DFT results

Q: What does rev-vdW-DF2 give for a sheet of CrSBr (Pmmn) (1 layer)?
A: The formation energy from the elements is -0.9 eV atom⁻¹.

Q: What does DFT (LDA) give for Zn4S3O (#215)?
A: The formation energy from the elements is -1.0 eV atom⁻¹.

Q: What does DFT-PBE give for H4MnO2Br2 (#12)?
A: The formation energy from the elements is -1.0 eV atom⁻¹.

Q: What does DFT-PBE give for MgNb2O6 (magnesium niobate) (#113)?
A: The formation energy from the elements is -2.7 eV atom⁻¹.
In the lab, MgNb2O6 (Pbcn) shows a formation enthalpy of -2576 kJ/mol (powder, DSC heat of reaction of MgO with Nb2O5).

Task: estimate the DFT (r2SCAN) result for Al6P3Sb2As (Pm).
Answer: formation energy from the elements -0.5 eV atom⁻¹

Q: What does MACE-MPA-0 (machine-learned potential) give for HfZr2TiSi4 (#6)?
A: The formation energy from the elements is -0.9 eV atom⁻¹.

Task: estimate the MACE-MPA-0 (machine-learned potential) result for a two-dimensional structure of PdTa2S3Te2Se.
Answer: formation energy from the elements -0.7 eV atom⁻¹

Task: estimate the optB88-vdW result for Hf4Ta2In5 (#15) (remark: doubtful: it includes the strain energy of another functional's geometry).
Answer: formation energy from the elements 0.0 eV atom⁻¹